Calculated properties

| crystal | symmetry | system | method | remark | cell volume per atom [Å^3/atom] | measured |
|---|---|---|---|---|---|---|
| Pb2ZrTiO6 | I4/m | - | r2SCAN | - | 13 | - |
| ordered Sn₀.₂₅Si₀.₇₅ | R3m, no. 160 | under uniaxial strain of +1.5% in the [0001] direction | CHGNet 0.3.0 (machine-learned potential) | - | 24 | - |
| CoIr | R3̄m, no. 166 | under uniaxial strain of +1.6% in the [112̄0] direction | PBE | not the ground state | 13 | - |
| NiCo2Te4 | Fd-3m | - | PET-OMat-S (machine-learned potential) | - | 21 | - |
| TaLaO₄ | P4̄m2, no. 115 | - | PBEsol | - | 12 | TaLaO4 (Cmc21): volume 13.63 Å³/atom (diffraction) |
| Sr2GaTaO6 | Fm-3m | +2% biaxial strain in the (110) plane | PET-OMat-S (machine-learned potential) | - | 13 | unstrained Sr2GaTaO6 (I4/m): volume 12.27 Å³/atom (298 K, diffraction) |
| SnPbS₂ | Cm, no. 8 | under biaxial strain of -4.5% in the (010) plane | PET-MAD-S 1.6 (machine-learned potential) | - | 25 | - |
| Hg₂SbI | P3m1, no. 156 | - | SevenNet-0 (machine-learned potential) | - | 34 | - |
| Zn₃SnS₄ | P4/mmm, no. 123 | - | rev-vdW-DF2 | - | 19 | - |
| Ta2CN | Imm2 | Imm2 order with 75% unlike pairs | r2SCAN | - | 11 | - |
| alpha-quartz SiO₂ | P3₂21, no. 154 | under biaxial strain of -0.8% in the (0001) plane | Vashishta (force field) | - | 12 | unstrained SiO2 (P3221): volume 12.58 Å³/atom (298 K, diffraction) |
| GaInNAs | R3m, no. 160 | - | MS2 | - | 19 | - |
| Al₂Sc₅N₇ | R3̄m, no. 166 | - | PET-MAD-S 1.6 (machine-learned potential) | - | 10 | - |
| SnCdP₂ | R3m, no. 160 | under uniaxial strain of -2.4% in the [11̄00] direction | PET-MAD-S 1.6 (machine-learned potential) | - | 26 | - |
| ordered SnSi₁.₅Ge₁.₅C | R3m, no. 160 | under biaxial strain of -2.4% in the (0001) plane | SevenNet-l3i5 (machine-learned potential) | doubtful: it relaxed to a cell whose proportions differ from the given one's by over 8% | 19 | - |
| Pt | Fm-3m | - | vdW-DF-cx | - | 15 | volume 15.09 Å³/atom (diffraction) |